Computed values

formula, symmetry, case, experiment, functional, remark, result
PtH4, I4_1md, "(001)-plane biaxial strain: +2%, cell clamped out of plane", -, HSE06@PBE, -, calculated lowest direct band-gap energy E_dir 3.678 eV
CoNi5Si2Ge, Amm2, -, -, TPSS, -, calculated band gap 0.00 eV
InCuGa2O4, P-6m2, -1.6% biaxial strain in the (10-10) plane, -, DFT (PBEsol), -, strain-induced change in total energy 7.472 meV per atom; average in-plane stress (tensile positive) -6.287 GPa
L12 TaCo3, Pm-3m, -, -, DFT (PBEsol), -, bulk modulus B_0 274 GPa
W2Nb3, Fmmm, -, -, DFT (PBEsol), -, bulk modulus B_0 230 GPa
VWTi2O8, Pmmm, -, -, DFT (PBEsol), -, volume 10.4 Å3/atom
CuLiIBr, R3m, -, -, DFT (PBE), -, density 4.217 g cm⁻³; mean nearest-neighbour (NN) spacing 2.553 Å; unit-cell edge length a 4.235 Å; c-axis length 21.09 Å; mean distance between the iodine site and the 4 closest atoms 2.677 Å
W2ZnMgO8, P2, under biaxial strain of -2% in the (001) plane, -, DFT (PBE), -, electron effective mass m* 2.16 m₀
gamma-WO3, -, -, formation enthalpy = -2.184 eV/atom, DFT (PBEsol), doubtful: it includes the strain energy of another functional's geometry, formation energy -2.18 eV/atom
SnTiS4, P-3m1, under biaxial strain of +2.4% in the (0001) plane, -, PBE+D3(BJ), -, lowest optical-branch frequency at the BZ center (negative for an imaginary mode) 30.63 cm^-1
galena (PbS), Fm-3m, -, "bulk modulus = 51 GPa (alpha, rock salt (B1), angle-dispersive powder XRD in DAC)", PET-MAD-S 1.6 (machine-learned potential), -, bulk modulus B_0 57 GPa
Sn3GeO8, Immm, -, -, SevenNet-0 (machine-learned potential), -, volume 11.9 Å3/atom
AsI3, R-3, -0.8% strain applied along the [1-100] axis, unstrained AsI3 (R-3): volume = 40.19 Å³/atom (diffraction), rev-vdW-DF2, -, volume 36.6 Å3/atom
Hf2LaKO6, Amm2, -, -, SevenNet-l3i5 (machine-learned potential), -, lowest optical-branch frequency at the BZ center (negative for an imaginary mode) -27.29 cm^-1
SnGaYMgN4, Pm, -, -, DFT (r2SCAN), -, formation energy -0.75 eV/atom
TiZr4N5, R-3m, -, -, optB88-vdW, -, DOS near E_F (about ±0.2 eV) 0.366 states/eV per atom
sphalerite ZnTe, -, -3% strain applied along the [110] axis, unstrained ZnTe (F-43m): density = 5.636 g/cm³ (300 K), DFT (PBE), -, density 5.512 g cm⁻³; mean nearest-neighbour (NN) spacing 2.655 Å; minimum first-shell distance around Te 2.655 Å; longest Te bond length in the first coordination shell 2.673 Å; strain averaged over the two transverse directions 0.797 %
ZnCuO2, P3m1, -, -, DFT (PBEsol), -, density 5.795 g cm⁻³; mean nearest-neighbour (NN) spacing 1.941 Å; unit-cell edge length a 3.183 Å; c-axis length 5.254 Å; mean distance between the copper site and the 4 closest atoms 1.953 Å
Pb2STe, P4/mmm, -, -, DFT (PBE), -, volume 31.5 Å3/atom
C14 Al2Zr, -, at 4.5 gigapascals, -, DFT (PBE), -, DOS near E_F (about ±0.4 eV) 0.366 states/eV per atom
perovskite TiEuO3, Pm-3m, -, -, r2SCAN+rVV10, -, max. atomic spin moment m_s 6.446 Bohr magnetons
CdVBiO6, P-1, -, -, DFT (PBEsol), -, direction-averaged hole mass m_h (harmonic mean) 1.456 m₀
PtHf4Si3, Pm, under biaxial strain of +1.5% in the (001) plane, -, DFT (r2SCAN), -, DOS near E_F (about ±0.2 eV) 0.538 states/eV per atom
wurtzite GaN, P63mc, "+2% uniaxial strain along [1-100], other dimensions held", -, DFT (PBEsol), -, mean nearest-neighbour (NN) spacing 1.957 Å; minimum first-shell distance around Ga 1.957 Å; longest Ga bond length in the first coordination shell 1.965 Å